Simulation summary

r2SCAN+D3(BJ) gives Ti<sub>2</sub>Pt<sub>2</sub>S<sub>3</sub>Se<sub>5</sub> (Pm) a volume of 21 Å³/atom. SevenNet-0 (machine-learned potential) predicts that Cu<sub>5</sub>SnSi (P4/mmm) has a lowest optical phonon at the zone centre (negative if imaginary) of 60.90 cm⁻¹. HSE predicts that AuBC<sub>4</sub>N<sub>4</sub> (P-43m) (on the lattice of CuBC4N4) has a mean distance to the nearest neighbour of 1.269 Å and a mean distance from the Au site to its 4 nearest neighbours of 2.047 Å. HSE gives TiV<sub>2</sub>CN<sub>2</sub> (P-3m1) a calculated band gap of 0.0 eV. HSE gives Zn<sub>3</sub>Al (Pm-3m) an energy of formation of 0.0 eV/atom. HSE predicts that Al<sub>3</sub>P<sub>2</sub>Sb (I-4m2) has a calculated smallest direct gap of 1.920 eV. HSE predicts that hcp iridium (+1.2% biaxial strain in the (11-20) plane) has a density of states within about 0.2 eV of the Fermi level of 0.943 states/eV per atom, a mean Fermi velocity of 6.664 10⁵ m/s, an energy relative to the unstrained cell of 9.262 meV/atom and a mean in-plane stress, positive in tension of 8.853 GPa. SOGGA gives MgLa<sub>2</sub>Y (P4mm) (-1.6% biaxial strain in the (001) plane) a density of states within about 0.2 eV of the Fermi level of 1.232 states/eV per atom, a mean Fermi velocity of 2.857 10⁵ m/s, an energy relative to the unstrained cell of 1.195 meV/atom and a mean in-plane stress, positive in tension of -0.456 GPa. r²SCAN gives K<sub>2</sub>TlVSe<sub>4</sub> (I-42m) (-2% uniaxial strain along [001]) a lowest optical phonon at the zone centre (negative if imaginary) of 40.44 cm⁻¹. HSE predicts that rocksalt tantalum monoxide (on the lattice of TaC) has a density of states within about 0.2 eV of the Fermi level of 0.509 states/eV per atom and a mean Fermi velocity of 9.710 10⁵ m/s. LC-ωPBE+SOC predicts that Al<sub>6</sub>BAs<sub>7</sub> (R3m) has a calculated band gap of 5.5 eV. r²SCAN predicts that BaSr<sub>3</sub>SSe<sub>3</sub> (Pmmm) has a mean distance from Sr to its 6 nearest neighbours of 3.146 Å. r²SCAN predicts that Ag<sub>5</sub>Sn (C2) (-3% biaxial strain in the (100) plane, other dimensions held) has a mean distance to the nearest neighbour of 2.859 Å, a shortest distance from Sn to its first shell of neighbours of 2.865 Å and a longest distance from Sn to its first shell of neighbours of 2.942 Å. BLYP+U gives plutonium trichloride (PuCl<sub>3</sub>) (P6<sub>3</sub>/m) (+4.5% biaxial strain in the (0001) plane, other dimensions held) (remark: doubtful) a calculated band gap of 0.0 eV. GGA-PBEsol gives TaVIr<sub>10</sub> (C2/m) (remark: doubtful: it relaxed to a cell whose proportions differ from the given one's by over 8%) a calculated band gap of 0.0 eV. HSE gives GaAl<sub>4</sub>N<sub>5</sub> (Imm2) a calculated smallest direct gap of 4.433 eV. r2SCAN+SOC gives Ta<sub>3</sub>P<sub>5</sub> (Cmcm) (+3% biaxial strain in the (010) plane, other dimensions held) a density of states within about 0.4 eV of the Fermi level of 0.459 states/eV per atom. MACE-MPA-0 (machine-learned potential) gives Ta<sub>7</sub>Pt (I4/mmm) a volume of 18 Å³/atom. PBEsol+D3(BJ) gives CdHgSe2 (Cm) (+0.75% biaxial strain in the (001) plane) a calculated band gap of 0.0 eV. r²SCAN predicts that HfPbGe<sub>2</sub>O<sub>8</sub> (C2/m) has a mean distance from the Pb site to its 6 nearest neighbours of 2.149 Å. GGA-PBEsol gives Li<sub>2</sub>Ni<sub>4</sub>AsP<sub>3</sub> (Amm2) a density of 5.244 g/cm³, a mean distance to the nearest neighbour of 2.335 Å, a lattice constant a of 5.392 Å, a lattice constant b of 5.285 Å, a lattice constant c of 9.256 Å and a mean distance from P to its 5 nearest neighbours of 2.211 Å. r²SCAN predicts that kesterite CZTSe (I-4) has a volume of 23 Å³/atom. In the lab, Cu2ZnSnSe4 (I-42m) shows a volume of 22.93 Å³/atom (diffraction). rigid-ion Morse (force field) predicts that Sr3Mg2CoO6 (C2) has a shear modulus (Hill average) of 21.77 GPa, a Young's modulus (Hill average) of 59.76 GPa, a highest zone-centre vibration of the computed cell of 662.9 cm⁻¹, an energy of mixing from SrMgO2 and SrCoO2 in the P3121 structure of 0.005 meV/atom, a Poisson's ratio (Hill average) of 0.373 and a longitudinal speed of sound in a polycrystal of 5.110 km/s. PET-OMat-S (machine-learned potential) gives Ca<sub>2</sub>Ni<sub>3</sub>P<sub>4</sub> (P-4m2) a bulk modulus of 106 GPa. r²SCAN gives LiPt2Au9 (P-3m1) a lowest optical phonon at the zone centre (negative if imaginary) of 36.16 cm⁻¹. HSE predicts that Rh<sub>2</sub>PdAuNi<sub>4</sub>Ge<sub>4</sub> (I4mm) (-0.8% biaxial strain in the (001) plane) has a calculated band gap of 0.0 eV. r²SCAN gives Cs2K2BeBi2 (R-3m) a density of 3.786 g/cm³, a mean distance to the nearest neighbour of 3.179 Å, a lattice constant a of 6.180 Å, a lattice constant c of 30.67 Å and a mean distance from the Bi site to its first shell of neighbours of 2.337 Å. HSE predicts that TiWVC3 (P3m1) has a bulk modulus of 340 GPa. GGA-PBEsol predicts that CuPt<sub>4</sub> (I4/m) (-0.8% biaxial strain in the (001) plane) has a density of states within about 0.2 eV of the Fermi level of 1.258 states/eV per atom, an energy relative to the unstrained cell of 1.107 meV/atom and a mean in-plane stress, positive in tension of -1.730 GPa. GGA-PBEsol predicts that CaBiS<sub>2</sub>Br (C2/m) has a volume of 26 Å³/atom. MS2 gives TiCu<sub>2</sub> (P6/mmm) a density of states within about 0.2 eV of the Fermi level of 0.680 states/eV per atom and a mean Fermi velocity of 4.095 10⁵ m/s. r²SCAN gives Sn<sub>3</sub>Si<sub>2</sub> (Imm2) (-0.5% uniaxial strain along [010]) a volume of 29 Å³/atom.